First-principles data

As measured, MnMoO4 (C2/m) has a formation enthalpy of -284.8 kcal/mol, or -2.058 eV/atom (298 K, solution calorimetry). We ran r2SCAN+rVV10 on alpha-manganese molybdate and found that its energy of formation is -2.15 eV per atom.
Experimentally, WOCl4 (I4) has a = 8.463, c = 3.989 Å (tetragonal, X-ray powder diffraction). When WOCl4 in I4 is calculated with MS2, the lattice constant a is 9.023 Å and the lattice constant c is 3.920 Å.
Measurements on Na (Im-3m) find a bulk modulus of 6.6 GPa (isothermal). We ran r²SCAN on sodium in Im$\bar{3}$m and found that its bulk modulus is 8 GPa.
Experimentally, In2O3 (Ia-3) has a = 10.1 Å (cubic, 300 K). When bixbyite indium(III) oxide is calculated with BLYP, the lattice constant a is 10.400 Å.
When B1 strontium telluride is calculated with optB86b-vdW, the isotropic shear modulus is 22.2 GPa, the isotropic Young's modulus is 55.0 GPa, the isotropic Poisson's ratio is 0.241, the elastic constant C11 is 87.2 GPa, the elastic constant C12 is 9.5 GPa and the elastic constant C13 is 9.5 GPa.
In experiments on CoPS3 (C2/m), the ordered moment is 3.4 μB (monoclinic layered van der Waals, for Co, neutron diffraction). We ran r2SCANh on cobalt phosphorus trisulfide in C2/m and found that its spin moment of Co is 2.56 μB.
Experimentally, TiOCl (Pmmn) has a = 3.786, c = 8.045 Å (orthorhombic undistorted, diffraction, on the paper's own axes). When titanium(III) oxychloride in Pmmn is calculated with HSE06+D3, the lattice constant a is 3.361 Å, the lattice constant b is 3.749 Å and the lattice constant c is 7.845 Å.
Measurements on Mg2Sn (Fm-3m) find a volume of 25.80 Å³/atom (diffraction). We ran r²SCAN on cubic magnesium stannide and found that its volume is 25.6 Å³ per atom.